Compound, Space group, Case, Functional, Remark, Atomic volume [Å³ per atom], measured
Ba2FeTaO6, Fm-3m, -, DFT-PBE, -, 14, -
Pd₂ZnBi, Fm-3m, -, DFT-PBEsol, -, 17, -
GeSiC₂, P-6m2, -, GFN1-xTB (tight binding), doubtful: it relaxed to a cell whose proportions differ from the given one's by over 8%, 18, -
corundum-type Cr₂O₃, -, -, DFT-PBEsol, -, 9, volume = 9.65 Å³/atom (diffraction)
ZnTe, P6₃/mmc, -, DFT-PBE, -, 24, ZnTe (F-43m): volume = 28.22 Å³/atom (diffraction)
Cd3InGaO6, R3m, at 10 GPa, PET-OMAD-S (machine-learned potential), -, 13, -
μ-Ta₇Fe₆, -, "biaxial ε∥ = +1.6%, (0001) plane", DFT-PBEsol, -, 14, -
Pb4Ti2Sb2O13, Imm2, -, PET-OMat-S (machine-learned potential), -, 14, -
LuScO₃, P3m1, -, DFT-PBEsol, -, 12, -
BaAg₂SnS₄, I222, "biaxial ε∥ = -0.5%, (001) plane", DFT-r2SCAN, -, 25, unstrained BaAg2SnS4 (I222): volume = 24.78 Å³/atom (diffraction)
MgHgO2, P3m1, -, DFT-PBEsol, -, 14, -
BiSbTe₃, Pmc2₁, "biaxial ε∥ = -0.8%, (001) plane", PET-OMAD-S+D3(BJ) (machine-learned potential), -, 30, -
W₃MoS₂Se₆, P3m1, -1.2% axial strain in the [11-20] direction, PET-OMat-S+D3(BJ) (machine-learned potential), -, 19, -
InB₂Sb₃, Fmm2, -, rev-vdW-DF2, -, 22, -
Ag2TaNbO6, R3, +2% biaxial strain in the (0001) plane, rev-vdW-DF2, -, 13, -
FeSe, Cmme, "biaxial ε∥ = +1.2%, (001) plane", rev-vdW-DF2, -, 19, "unstrained FeSe (P4/nmm): volume = 19.65 Å³/atom (293 K, diffraction)"
1T-CrTe₂, -, -, rVV10, -, 27, -
BaHfZn₂, P4/mmm, -, SevenNet-l3i5 (machine-learned potential), doubtful: it relaxed to a cell whose proportions differ from the given one's by over 8%, 25, -
Ga₃V₃N₈, P-6, -0.8% axial strain in the [11-20] direction, DFT-r2SCAN, -, 13, -
EuCdTi₂O₆, Fm-3m, pressure: 12 GPa, DFT-PBEsol, -, 11, -
tetragonal PbTiO3, P4mm, -, DFT-PBEsol, -, 13, "volume = 12.62 Å³/atom (298 K, diffraction)"
Nb₂AgCu, P4mm, -, DFT (LDA), -, 16, -
Li₂NbBiO₆, R3, -1% axial strain in the [0001] direction, MACE-MPA-0 (machine-learned potential), -, 12, -
SrMgSe2, R-3m, -0.75% biaxial strain in the (0001) plane, PBEsol+D3, -, 24, -
alpha-cristobalite GeO2, P41212, -, PBE+D3(BJ), -, 15, GeO2 (P42/mnm): volume = 9.20 Å³/atom (diffraction)
Cu₂NbBiO₆, R-3, -, SevenNet-l3i5 (machine-learned potential), -, 13, -
RbCu₄Te₃, P4/mmm, "biaxial ε∥ = +1.5%, (001) plane", DFT-r2SCAN, -, 24, -
monoclinic Rb₂MoO₄, -, +3% axial strain in the [100] direction, DFT-PBE, -, 22, unstrained Rb2MoO4 (C2/m): volume = 20.24 Å³/atom (diffraction)
SiC₇, P-43m, "biaxial ε∥ = +2%, (001) plane", DFT-PBE, -, 7, -
C14 HfAl2, P63/mmc, +3% biaxial strain in the (0001) plane, MACE-MPA-0 (machine-learned potential), -, 18, -
Ba2SrTi3O9, P4/mmm, -, rigid-ion Morse (force field), -, 13, -
C15 ZrNi₂, -, pressure: 1.5 GPa, DFT-PBEsol, -, 13, ZrNi2 (Fd-3m) at ambient pressure: volume = 13.84 Å³/atom (diffraction)